{"compound": "ICl3", "space_group": "P-1", "method": "PET-OMAD-S+D3(BJ) (machine-learned potential)", "cell volume per atom [Å³ per atom]": 28, "lab value": "volume 30.47 Å³/atom (diffraction)"}
{"compound": "Sc2MgSe4", "space_group": "R3m", "method": "r2SCAN+D3(BJ)-ATM", "cell volume per atom [Å³ per atom]": 26}
{"compound": "SrLa2Ag", "space_group": "P4mm", "method": "SG4", "cell volume per atom [Å³ per atom]": 33}
{"compound": "ScRh2CuB", "space_group": "P4/mmm", "method": "HSE06", "cell volume per atom [Å³ per atom]": 13}